Calculated properties

Task: estimate the DFT (r2SCAN) result for B2 RhZn.
Answer: mass density 10.51 g/cm3, average distance from each atom to its closest neighbor 2.585 Å, unit-cell parameter a 2.985 Å and mean distance d_avg of the 8 nearest atoms from the Zn site 2.585 Å
Measurements on RhZn (Pm-3m) find a = 3.009 Å (X-ray diffraction).

Task: estimate the DFT (r2SCAN) result for trigonal SrLa (P-3m1).
Answer: mass density 4.087 g/cm3, average distance from each atom to its closest neighbor 3.827 Å, unit-cell parameter a 4.008 Å, lattice parameter c 13.23 Å and mean distance d_avg of the 12 nearest atoms from the Sr site 4.108 Å

Task: estimate the DFT-PBEsol result for orthorhombic Sn3HgS4 (Cmmm).
Answer: mass density 6.255 g/cm3, average distance from each atom to its closest neighbor 2.825 Å, unit-cell parameter a 7.943 Å, lattice constant b 11.37 Å, lattice parameter c 4.029 Å and mean distance d_avg of the 6 nearest atoms from the Sn site 2.835 Å

Q: What does DFT (r2SCAN) give for rutile VO2 (P42/mnm)?
A: The mass density is 4.722 g/cm3, the average distance from each atom to its closest neighbor is 1.910 Å, the unit-cell parameter a is 4.540 Å, the lattice parameter c is 2.830 Å and the mean distance d_avg of the 6 nearest atoms from the V site is 1.916 Å.
Experimentally, it has a density of 4.65 g/cm³ (C4 (rutile type)) and a = 4.517, c = 2.872 Å (diffraction).